Computed values

| compound | space group | case | theory | result | experimental value |
|---|---|---|---|---|---|
| monoclinic Cs$_{4}$PtO$_{4}$ | C2/m, #12 | - | r2SCAN+rVV10 | density 6.16 g/cm³; energy above competing phases -54 meV/atom; cohesive energy 3.58 eV/atom | - |
| trigonal Li$_{2}$Cu$_{2}$Co$_{5}$O$_{10}$ | P$\bar{3}$m1, #164 | compare: mixture | RPBE against the same mixture | energy in RPBE above the mixture of its competing phases 16 meV per atom | - |
| tetragonal Zn$_{3}$BeS$_{4}$ | I$\bar{4}$2m, #121 | - | the RPA on formation and cohesion (on PBEsol's orbitals) | formation energy by the RPA -1.05 eV per atom; cohesive energy by the RPA 3.20 eV per atom | - |
| orthorhombic CsHfF$_{5}$ | Amm2, #38 | - | PBE0 | net moment 0.00 μB/atom | - |
| trigonal Bi$_{4}$SnTe$_{7}$ | P3m1, #156 | - | r2SCAN+rVV10 | volume 34.5 Å³/atom | - |
| monoclinic TiWO$_{4}$ | C2/m, #12 | - | DFT-r2SCAN | volume 10.7 Å³/atom | - |
| monoclinic LiLuW$_{2}$O$_{8}$ | P2/c, #13 | - | r2SCANh | energy of formation -2.72 eV/atom | - |
| AlB2-type chromium diboride | P6/mmm, #191 | - | DFT-r2SCAN | computed band gap 0.00 eV | band gap = 0 eV (a metal, no gap) |
| rhombohedral barium cobaltate | R$\bar{3}$m, #166 | - | DFT-r2SCAN | volume 12.4 Å³/atom | BaCoO3 (P-6m2): volume = 13.11 Å³/atom (diffraction) |
| monoclinic Mn$_{2}$Pd$_{5}$O$_{12}$ | P2/m, #10 | - | r2SCAN+U | density 5.65 g/cm³; energy above competing phases 135 meV/atom | - |
| cubic Ni$_{3}$Sb$_{4}$O$_{6}$F$_{6}$ | I$\bar{4}$3m, #217 | - | r2SCAN+U | volume 14.0 Å³/atom | volume = 13.87 Å³/atom (293 K, diffraction) |
| orthorhombic HfTaN$_{3}$ | Pnma, #62 | - | DFT-r2SCAN | energy of formation -1.50 eV/atom | - |